{"compound": "LiYSTe", "space_group": "P3m1", "method": "GGA-PBEsol", "orientationally averaged effective hole mass (harmonic average) [mₑ]": 0.358, "shear modulus (VRH average) [GPa]": 15.13, "E_VRH [GPa]": 40.46, "C11 [GPa]": 82.19, "C12 [GPa]": 28.95}
{"compound": "Hf2TiGeC4", "space_group": "P3m1", "method": "WC", "mean atomic volume [A^3/atom]": 14.2}
{"compound": "Cr-Fe compound CrFe₄", "space_group": "I4/mmm", "method": "r²SCAN", "remark": "doubtful", "ΔE_f [eV atom⁻¹]": 0.09}
{"compound": "HgZn₅S₆ (mercury zinc sulfide)", "space_group": "C222", "method": "Stillinger-Weber (force field)", "mean atomic volume [A^3/atom]": 20.7}
{"compound": "Sc-Pd-Hg compound Sc₄PdHg", "space_group": "P4/mmm", "method": "HSE", "density of electronic states g(E) within roughly 0.2 eV on either side of the Fermi level [states/eV per atom]": 0.872}
{"compound": "Al₇NP₆", "space_group": "I4̄m2", "system": "cell parameters taken from Ga₇NP₆", "method": "PET-OMAD-S (machine-learned potential)", "lowest zone-center optical phonon frequency (negative if imaginary) [cm-1]": 75.14}
{"compound": "W-Ru-Ni compound WRuNi₂", "space_group": "I4/mmm", "method": "r²SCAN", "room-temperature resistivity [μΩ cm]": 38.3}
{"compound": "HfV₃Si₂C₆", "space_group": "P3m1", "method": "MACE-MPA-0 (machine-learned potential)", "remark": "without LO-TO splitting", "highest Γ-point phonon frequency [cm-1]": 626}
{"compound": "C₂HgN₂S₂", "space_group": "C2/m", "method": "DFT-LDA", "mean atomic volume [A^3/atom]": 17.5, "measured": "volume = 20.12 Å³/atom (diffraction)"}
{"compound": "Ba2TeSe2S", "space_group": "P1", "method": "HISS", "remark": "doubtful: it includes the strain energy of another functional's geometry", "mixing enthalpy with respect to P1 Ba₂Se₃S and P1 Ba₂Te₃S [meV per atom]": 3.751}
{"compound": "D019 MoIr₃", "method": "rMS-RPBEl", "mean atomic volume [A^3/atom]": 14.2, "measured": "volume = 14.29 Å³/atom (diffraction)"}
{"compound": "CdHg2Zn2S5", "space_group": "Imm2", "system": "on the lattice of CdHg2Zn2Se5", "method": "r2SCAN0", "theoretical electronic band gap [eV]": 1.96}
{"compound": "Ti-Au-Zn-Al compound TiAuZnAl", "space_group": "Pmmm", "method": "MS2", "density of electronic states g(E) within roughly 0.2 eV on either side of the Fermi level [states/eV per atom]": 0.532, "average band velocity magnitude at E_F [10⁵ m/s]": 4.684}
{"compound": "BaCa₂O₃ (barium calcium oxide)", "space_group": "Immm", "method": "MACE-MPA-0 (machine-learned potential)", "lowest zone-center optical phonon frequency (negative if imaginary) [cm-1]": -87.89}
{"compound": "Heusler YPd₂Sn", "system": "under 5 GPa", "method": "HSE", "density of electronic states g(E) within roughly 0.2 eV on either side of the Fermi level [states/eV per atom]": 0.396, "average band velocity magnitude at E_F [10⁵ m/s]": 6.331}
{"compound": "RbAg₃Te₂ (rubidium silver telluride)", "space_group": "P3̄m1", "system": "biaxial ε_∥ = -0.8%, (0001) plane", "method": "GGA-PBEsol", "mean atomic volume [A^3/atom]": 34.2, "measured": "unstrained RbAg3Te2 (C2/m): volume = 28.47 Å³/atom (diffraction)"}
{"compound": "Lu₂Ge₂O₇", "space_group": "C2/m", "method": "HSE", "⟨d_NN⟩ (Lu site, 6-fold coordination) [Å]": 2.240}
{"compound": "KZn₂InSe₄ (potassium zinc indium selenide)", "space_group": "I222", "method": "HSE", "lowest zone-center optical phonon frequency (negative if imaginary) [cm-1]": -61.18}
{"compound": "YAlO₃ (yttrium aluminum oxide)", "space_group": "Pnma", "system": "under 9 GPa", "method": "GGA-PBEsol", "lowest zone-center optical phonon frequency (negative if imaginary) [cm-1]": 137.1, "relative permittivity ε_r (electronic contribution, averaged over directions)": 4.160, "n_∞ (orientational average)": 2.040, "measured": "YAlO3 (orthorhombic distorted perovskite (Pbnm), Pnma) at ambient pressure: electronic permittivity = 3.677 (single crystal, along a, 300 K, spectroscopic ellipsometry); YAlO3 (orthorhombic, Pnma) at ambient pressure: refractive index = 1.938 (single crystal, at 589 nm, birefringent)"}
{"compound": "Sc₂Se₃ (scandium selenide)", "space_group": "Pnma", "system": "biaxial ε_∥ = +3%, (001) plane", "method": "r²SCAN", "mean atomic volume [A^3/atom]": 21.9}
{"compound": "MgGa₂SnN₄ (magnesium gallium tin nitride)", "space_group": "I4̄2m", "method": "DFT-LDA", "theoretical electronic band gap [eV]": 1.52}
{"compound": "ZrOHI", "space_group": "R3̄m", "method": "HSE06+D3(BJ)", "remark": "without LO-TO splitting", "highest Γ-point phonon frequency [cm-1]": 1325}
{"compound": "Nb-Mn-Cd compound NbMn₄Cd", "space_group": "F4̄3m", "system": "cell parameters taken from NbMn₄In", "method": "r²SCAN", "remark": "without LO-TO splitting", "highest Γ-point phonon frequency [cm-1]": 391}
{"compound": "SrAgBi", "space_group": "P63mc", "method": "HSE", "mean atomic volume [A^3/atom]": 30.3, "measured": "SrAgBi (P63/mmc): volume = 29.10 Å³/atom (diffraction)"}